DFT results

ZnCuO2 in P4/mmm by MACE-MPA-0 (machine-learned potential) -> V/N 9.9 Å^3/atom
Pb2TiSnO6 (lead titanium tin oxide) in Pmm2, -0.5% biaxial strain in the (001) plane by DFT (PBE) -> V/N 13.8 Å^3/atom
Co-Ni compound CoNi3 in R-3m, -1.5% uniaxial strain along [0001] by MEAM (force field) -> V/N 10.9 Å^3/atom
Pb2ZrHfO6 (lead zirconium hafnium oxide) in Amm2 by MACE-MPA-0 (machine-learned potential) -> V/N 14.9 Å^3/atom
Mg-V-Ga compound Mg14VGa in Amm2 by PET-OMat-S (machine-learned potential) -> V/N 21.5 Å^3/atom
BaZrO2Cl2 in P4mm, at 16 GPa by PET-OMat-S (machine-learned potential) -> V/N 16.0 Å^3/atom
Na6CSe in P-6m2 by MACE-MPA-0 (machine-learned potential) -> V/N 23.3 Å^3/atom
Ga4P2AsSb in Pmm2, +1% biaxial strain in the (100) plane by SevenNet-0+D3(BJ) (machine-learned potential) -> V/N 22.6 Å^3/atom
YScAl2N4 (yttrium scandium aluminum nitride) in Cmmm, at 12 GPa by DFT (PBE) -> V/N 10.6 Å^3/atom
rock salt NdS by r2SCAN meta-GGA -> V/N 24.0 Å^3/atom; vs measured: volume 23.16 Å³/atom (diffraction)
Ba2TiSnO6 (barium titanium tin oxide) in Fm-3m by PET-OMAD-S (machine-learned potential) -> V/N 13.3 Å^3/atom
MoSSe in P-6m2, -1% biaxial strain in the (0001) plane by PBE+D3(BJ) -> V/N 18.1 Å^3/atom
Rb5Cl3Br2 in Immm by DFT (PBEsol) -> V/N 36.9 Å^3/atom
Zr3Cr3Si5Sn in Immm by DFT (PBE) -> V/N 15.7 Å^3/atom
LaYAl2O6 (lanthanum yttrium aluminum oxide) in I-42m, +1.6% biaxial strain in the (001) plane by DFT (PBEsol) -> V/N 10.6 Å^3/atom
Co4GeSi3 in R3, +0.5% biaxial strain in the (0001) plane by r2SCAN meta-GGA -> V/N 11.0 Å^3/atom
Ni-Ir-Cu-Al compound Ni2IrCuAl2 in P-4m2 by DFT (PBEsol) -> V/N 14.9 Å^3/atom
SrZrO2Se in P4/mmm by DFT (PBEsol) -> V/N 18.6 Å^3/atom
Co4InTl in P-6m2, at 4 GPa by DFT-LDA -> V/N 13.0 Å^3/atom
MgAg2SiSe4 in I-4 by MACE-MPA-0 (machine-learned potential) -> V/N 25.9 Å^3/atom
Cd3STe2 in I4/mmm by DFT (PBE) -> V/N 26.4 Å^3/atom
CrNi3Ge2 (chromium nickel germanide) in Pnma by DFT (PBE) -> V/N 12.7 Å^3/atom
TaO2Cl in P42/mmc, at 4.5 GPa by PET-MAD-S 1.6+D3(BJ) (machine-learned potential) -> V/N 18.0 Å^3/atom
GeO2 in Fddd by DFT (PBEsol) -> V/N 16.5 Å^3/atom; vs measured: GeO2 (P42/mnm): volume 9.23 Å³/atom (diffraction)